At the PET-MAD-S 1.6 (machine-learned potential) level, B2 ruthenium aluminide [Pm-3m, No. 221] (+0.75% equibiaxial strain in (111)) (remark: without LO-TO splitting) shows a highest zone-center phonon of 326 cm⁻¹.
At the GFN1-xTB (tight binding) level, WTiS2Se2 [P-6m2, No. 187] (remark: without LO-TO splitting) shows a highest zone-center phonon of 435 cm⁻¹.
According to non-SCC DFTB (tight binding), c-boron nitride (remark: without LO-TO splitting) has a highest zone-center phonon of 871 cm⁻¹. Measurements on it find a highest zone-centre phonon of 1056 cm⁻¹ (zinc blende (cubic), Raman scattering).
According to PBE+D3(BJ), Al2PCl2Br [P2/m, No. 10] (remark: without LO-TO splitting) has a highest zone-center phonon of 539 cm⁻¹.